Q: What does hybrid DFT (HSE06) give for MgZn7S7Se (space group P3m1) (in the CdZn7S7Se lattice)?
A: The calculated band gap is 2.9 eV.

Task: estimate the HISS result for CaAl2S4 (space group I422).
Answer: calculated smallest direct gap 5.325 eV, hole mass (harmonic mean over directions) 1.042 m_e, shear modulus (Hill average) 24.91 GPa, Young's modulus (Hill average) 62.77 GPa, elastic constant C11 56.48 GPa and elastic constant C12 34.21 GPa
As measured, CaAl2S4 (Fddd) has an optical gap of 4.83 eV (at 13 K, by optical absorption, on a single crystal).

Q: What does HSE06+BSE give for MgGeN2 (space group I-42d) (at p = 9 GPa)?
A: The refractive index at 589 nm with excitons is 2.269.

Task: estimate the DFT (r2SCAN) result for Zr2O (space group P42/mnm).
Answer: energy of formation -1.9 eV/atom